Computed values

compound	symmetry	method	remark	volume per atom [A^3/atom]	measured
SmTl3	Pm-3m	SevenNet-l3i5 (machine-learned potential)	-	28	volume 26.16 Å³/atom (diffraction)
HfPd3Al2	P-3m1	DFT-PBEsol	-	15	-
orthorhombic W<sub>5</sub>Ag<sub>3</sub>	Immm, No. 71	DFT-PBEsol	-	16	-
trigonal Sc<sub>3</sub>CuAg<sub>2</sub>Se<sub>6</sub>	P-31m, No. 162	DFT (LDA)	-	20	-
CaAg2GeS4	I222	DFT-PBEsol	-	21	-
LaAlGe2	Cmcm	DFT-PBEsol	-	22	-
monoclinic NbMoCr<sub>3</sub>C<sub>2</sub>	Cm, No. 8	DFT-HSE06	-	11	-
tetragonal MnFeCu<sub>2</sub>Te<sub>4</sub>	P-42m, No. 111	DFT-PBEsol	not the ground state	23	-
monoclinic Ta<sub>2</sub>PtGe<sub>2</sub>	C2/m, No. 12	DFT-HSE06	-	16	-
monoclinic AgZn<sub>2</sub>GaS<sub>2</sub>Se<sub>2</sub>	Cm, No. 8	SevenNet-0 (machine-learned potential)	-	23	-
tetragonal TiPtAl<sub>5</sub>	P4/mmm, No. 123	r²SCAN+rVV10	-	16	-
tetragonal PbF<sub>3</sub>	I4/mmm, No. 139	DFT-HSE06	-	23	-